Ba2CuO2Br [No. 166] by r2SCAN+rVV10 => average volume per atom 25.7 A^3/atom; vs measured: volume = 25.94 Å³/atom (diffraction)
(10-1)-oriented ScZrAu2 surface [No. 6] by DFT (r2SCAN) => surface energy 1.50 J m-2
(111)-oriented CsCl-type ScAu surface by DFT (r2SCAN) => surface energy 1.33 J m-2
BaGaGeH [No. 156] by hybrid DFT (HSE06) => calculated band gap 0.95 eV